Calculated properties

Compound; Space group; Case; Functional; Remark; Result; expt.
tungstenite (WS2); P63/mmc; -; GFN1-xTB (tight binding); doubtful: it relaxed to a cell whose proportions differ from the given one's by over 8%; "elastic modulus C33 81.87 GPa; elastic modulus C44 12.38 GPa; ν_VRH 0.257"; -
Mo2TaCN2; P-6m2; -; DFT-PBEsol; -; "elastic modulus C33 860.6 GPa; elastic modulus C44 221.7 GPa; orientationally averaged unscreened plasma frequency 4.333 eV; ħω_p,ab 4.310 eV; intraband plasma frequency ωp (E ∥ c) 4.378 eV; orientation-averaged ρλ product 13.07 10⁻¹⁶ Ω m²"; -
Mo2K3O7Cl; P63/mmc; -; DFT-PBEsol; -; "elastic modulus C33 83.81 GPa; elastic modulus C44 8.64 GPa; ν_VRH 0.327; speed of sound (longitudinal, polycrystalline) 3.634 km s⁻¹; polycrystalline transverse sound velocity 1.841 km s⁻¹; elastic Debye temperature θD 233.7 K"; -
Mg3SSe2; I-4m2; -; DFT-PBEsol; -; "elastic modulus C33 61.61 GPa; elastic modulus C44 23.69 GPa; ν_VRH 0.359; speed of sound (longitudinal, polycrystalline) 4.983 km s⁻¹; polycrystalline transverse sound velocity 2.338 km s⁻¹; elastic Debye temperature θD 268.4 K"; -
trigonal Se; P3121; -; optB88-vdW; doubtful: it relaxed to a cell whose proportions differ from the given one's by over 8%; "elastic modulus C33 82.89 GPa; elastic modulus C44 26.13 GPa; ν_VRH 0.248"; C33 = 74.1 GPa, C44 = 14.9 GPa (hexagonal, single crystal, 300 K), Poisson's ratio = 0.27
GaYN2 (gallium yttrium nitride); R3m; -; DFT-PBE; -; "elastic modulus C33 250.1 GPa; elastic modulus C44 11.48 GPa; ν_VRH 0.385"; -
1T-HfSe2; P-3m1; -; PBE+D3(BJ); -; "elastic modulus C33 46.48 GPa; elastic modulus C44 14.44 GPa"; -
rutile-type SiO2; -; at 5 GPa; DFT-r2SCAN; -; "elastic modulus C33 794.2 GPa; elastic modulus C44 267.4 GPa"; SiO2 (stishovite (rutile structure), P42/mnm) at ambient pressure: C33 = 776 GPa (298 K), C44 = 252 GPa (298 K)
ZnSiO3 ilmenite; -; -; DFT-PBE; -; "elastic modulus C33 274.7 GPa; elastic modulus C44 20.16 GPa"; -
wurtzite AlSb; -; -; DFT-r2SCAN; -; "elastic modulus C33 119.2 GPa; elastic modulus C44 25.73 GPa"; -
LiBiO3 (lithium bismuth oxide); R-3c; -; DFT-PBEsol; -; "elastic modulus C33 165.8 GPa; elastic modulus C44 78.85 GPa"; -
ordered Si0.5Sn0.5; P-3m1; -; DFT-PBE; -; "elastic modulus C33 108.8 GPa; elastic modulus C44 24.18 GPa"; -
Ba2InTaO6 (barium indium tantalum oxide); P4/mmm; -; DFT-PBE; -; "elastic modulus C33 204.4 GPa; elastic modulus C44 70.11 GPa; ν_VRH 0.256; speed of sound (longitudinal, polycrystalline) 5.679 km s⁻¹; polycrystalline transverse sound velocity 3.252 km s⁻¹; elastic Debye temperature θD 438.0 K"; -
AgGaTe2 (silver gallium telluride); I-42d; -; DFT-PBEsol; -; "elastic modulus C33 61.97 GPa; elastic modulus C44 24.37 GPa; ν_VRH 0.336; speed of sound (longitudinal, polycrystalline) 3.489 km s⁻¹; polycrystalline transverse sound velocity 1.734 km s⁻¹; elastic Debye temperature θD 186.8 K"; longitudinal speed of sound = 2.99 km/s, Debye temperature = 212 K (chalcopyrite)
ordered W0.5Mo0.5N; P63/mmc; -; DFT-PBEsol; -; "elastic modulus C33 822.1 GPa; elastic modulus C44 225.7 GPa"; -
hexagonal BaCl2; -; -; DFT-PBE; -; "elastic modulus C33 48.40 GPa; elastic modulus C44 15.19 GPa"; -